| Compound | Symmetry | System | Method | Remark | Result | expt. |
|---|---|---|---|---|---|---|
| cubic magnesium lanthanum manganese oxide (Mg3LaMn4O12) | No. 204 | - | PBE+U | - | max. atomic spin moment ms 3.390 μB | - |
| tetragonal LiMnO4P | No. 82 | - | PW91 | - | max. atomic spin moment ms 4.558 μB; energy relative to the Pnma phase 34.01 meV per atom | LiMnO4P (olivine, Pnma): ordered moment = 5.2 μB (for Mn, neutron diffraction) |
| tetragonal intermetallic Fe5Co4Pd | No. 123 | (001) plane strained biaxially by +2% | vdW-DF-C09 | - | max. atomic spin moment ms 2.944 μB | - |
| monoclinic barium silver cobalt fluoride (BaAgCoF6) | No. 9 | - | PBE+U | - | max. atomic spin moment ms 3.250 μB | - |
| triclinic nickel zinc oxide (Ni6ZnO8) | No. 2 | - | r2SCAN meta-GGA | - | max. atomic spin moment ms 0.690 μB | - |
| MgNiO2 | R-3m | - | DFT (PBE) | - | max. atomic spin moment ms 1.581 μB | - |
| monoclinic titanium vanadium oxide (TiVO4) | No. 8 | - | PBEsol+U | - | max. atomic spin moment ms 1.041 μB | - |
| orthorhombic sodium vanadium fluoride (Na5VF9) | No. 26 | - | PBE+U | - | max. atomic spin moment ms 0.980 μB | - |
| rhombohedral copper chromium sulfide (CuCrS2) | No. 160 | (0001) plane strained biaxially by +3% | r2SCAN meta-GGA | - | max. atomic spin moment ms 3.098 μB; elastic strain energy 14.78 meV per atom; mean biaxial stress (tension positive) 4.794 GPa | unstrained CuCrS2 (R3m): ordered moment = 2.37 μB (for Cr, by neutron diffraction) |
| tetragonal rubidium chromium oxide (Rb2Cr4O9) | No. 84 | - | PBE+U | - | max. atomic spin moment ms 2.120 μB | - |
| triclinic strontium vanadium oxide (SrV4O10) | No. 2 | - | r2SCAN meta-GGA | - | max. atomic spin moment ms 0.930 μB | - |
| manganese iodide (MnI2) | - | two-dimensional (2D) nanosheet | DFT (PBE) | not the ground state | max. atomic spin moment ms 4.377 μB; mean 2D Young's modulus 28.59 N/m | - |